Task: estimate the r²SCAN result for Sr<sub>2</sub>PtZnN (space group P4/mmm).
Answer: unit-cell parameter a 5.415 Å, cell length c 3.850 Å, calculated density 6.614 g/cm^3, average nearest-neighbor distance ⟨d<sub>NN</sub>⟩ 2.518 Å and average distance between Pt and its 2 nearest neighbours 1.925 Å

Task: estimate the HSE result for In<sub>4</sub>AlP<sub>4</sub>As (space group Imm2) (-1.5% biaxial strain in the (010) plane).
Answer: unit-cell parameter a 4.070 Å, cell length b 4.186 Å, cell length c 28.86 Å, calculated density 4.626 g/cm^3, average nearest-neighbor distance ⟨d<sub>NN</sub>⟩ 2.495 Å and shortest Al–neighbor distance in the first coordination shell 2.393 Å

Task: estimate the r²SCAN result for Nb2Ta (space group C2/m) (+1% uniaxial strain along [100]).
Answer: unit-cell parameter a 4.711 Å, cell length b 4.643 Å, cell length c 5.480 Å, calculated density 11.24 g/cm^3, average nearest-neighbor distance ⟨d<sub>NN</sub>⟩ 2.840 Å and shortest Ta–neighbor distance in the first coordination shell 2.857 Å

Task: estimate the r²SCAN result for MgInGa<sub>4</sub>S<sub>8</sub> (space group F-43m) (-2% uniaxial strain along [111]).
Answer: unit-cell parameter a 10.37 Å, calculated density 4.021 g/cm^3, average nearest-neighbor distance ⟨d<sub>NN</sub>⟩ 2.446 Å, shortest Ga–neighbor distance in the first coordination shell 2.452 Å, longest Ga–neighbour distance in the first coordination sphere 2.527 Å and average lateral strain 0.582 %

Q: What does GGA-PBEsol give for WTi<sub>3</sub>Si<sub>3</sub>Ge (space group Pm)?
A: The unit-cell parameter a is 4.872 Å, the cell length b is 2.972 Å, the cell length c is 8.160 Å, the calculated density is 6.806 g/cm^3, the average nearest-neighbor distance ⟨d<sub>NN</sub>⟩ is 2.612 Å and the conventional unit cell angle β is 90.15 degrees.

Task: estimate the r2SCAN+D3(BJ) result for Ga<sub>3</sub>TeSe<sub>2</sub> (space group Cm) (-0.5% biaxial strain in the (001) plane).
Answer: unit-cell parameter a 16.51 Å, cell length b 3.852 Å, cell length c 12.31 Å, calculated density 5.183 g/cm^3, average nearest-neighbor distance ⟨d<sub>NN</sub>⟩ 2.470 Å and shortest Te–neighbor distance in the first coordination shell 2.622 Å

Q: What does r²SCAN give for Ti<sub>4</sub>PtLi (space group P4/mmm) (-0.8% biaxial strain in the (110) plane)?
A: The unit-cell parameter a is 3.053 Å, the cell length c is 10.67 Å, the calculated density is 6.572 g/cm^3, the average nearest-neighbor distance ⟨d<sub>NN</sub>⟩ is 2.754 Å, the shortest Ti–neighbor distance in the first coordination shell is 2.703 Å and the longest Ti–neighbour distance in the first coordination sphere is 3.379 Å.

Q: What does r²SCAN give for Sc<sub>2</sub>SiSe (space group R-3m)?
A: The unit-cell parameter a is 3.847 Å, the cell length c is 19.33 Å, the calculated density is 3.961 g/cm^3 and the average nearest-neighbor distance ⟨d<sub>NN</sub>⟩ is 2.718 Å.

Task: estimate the r²SCAN result for WRh<sub>2</sub>Al (space group P4/mmm).
Answer: unit-cell parameter a 2.822 Å, cell length c 6.976 Å, calculated density 12.45 g/cm^3 and average nearest-neighbor distance ⟨d<sub>NN</sub>⟩ 2.607 Å

Task: estimate the r²SCAN result for L12 NiPt<sub>3</sub>.
Answer: unit-cell parameter a 3.852 Å, calculated density 18.70 g/cm^3 and average nearest-neighbor distance ⟨d<sub>NN</sub>⟩ 2.724 Å

Task: estimate the r²SCAN result for Ag4Zn2InGa (space group Cmmm).
Answer: unit-cell parameter a 5.827 Å, cell length b 7.905 Å, cell length c 5.917 Å, calculated density 9.099 g/cm^3, average nearest-neighbor distance ⟨d<sub>NN</sub>⟩ 2.857 Å and shortest Zn–neighbor distance in the first coordination shell 2.847 Å

Q: What does r2SCAN+D3(BJ) give for Sn3S5Se (space group P31m) (-0.75% biaxial strain in the (0001) plane)?
A: The unit-cell parameter a is 6.336 Å, the cell length c is 6.051 Å, the calculated density is 4.699 g/cm^3, the average nearest-neighbor distance ⟨d<sub>NN</sub>⟩ is 2.571 Å, the shortest Sn–neighbor distance in the first coordination shell is 2.558 Å and the longest Sn–neighbour distance in the first coordination sphere is 2.674 Å.

Task: estimate the r²SCAN result for Ca<sub>2</sub>SSe (space group R-3m) (-1.5% biaxial strain in the (0001) plane).
Answer: unit-cell parameter a 4.055 Å, cell length c 20.39 Å, calculated density 3.280 g/cm^3, average nearest-neighbor distance ⟨d<sub>NN</sub>⟩ 2.876 Å, shortest Ca–neighbor distance in the first coordination shell 2.858 Å and longest Ca–neighbour distance in the first coordination sphere 2.928 Å

Task: estimate the r²SCAN result for GeSi<sub>3</sub> (space group R3m).
Answer: unit-cell parameter a 3.883 Å, cell length c 19.02 Å, calculated density 3.148 g/cm^3, average nearest-neighbor distance ⟨d<sub>NN</sub>⟩ 2.364 Å, shortest Si–neighbor distance in the first coordination shell 2.351 Å and longest Si–neighbour distance in the first coordination sphere 2.404 Å

Task: estimate the r²SCAN result for RhNaF6 (space group R-3) (-0.8% isotropic strain within the (0001) plane).
Answer: unit-cell parameter a 5.099 Å, cell length c 14.83 Å, calculated density 3.580 g/cm^3, average nearest-neighbor distance ⟨d<sub>NN</sub>⟩ 1.919 Å, shortest Rh–neighbor distance in the first coordination shell 1.867 Å and longest Rh–neighbour distance in the first coordination sphere 1.867 Å
When unstrained RhNaF6 (R-3) is measured, a = 5.24, c = 14.62 Å (powder XRD).

Task: estimate the r²SCAN result for Ba2CoAgC (space group P4/mmm) (at 3 GPa).
Answer: unit-cell parameter a 5.741 Å, cell length c 3.594 Å, calculated density 6.357 g/cm^3, average nearest-neighbor distance ⟨d<sub>NN</sub>⟩ 2.544 Å, shortest Co–neighbor distance in the first coordination shell 1.797 Å and longest Co–neighbour distance in the first coordination sphere 1.797 Å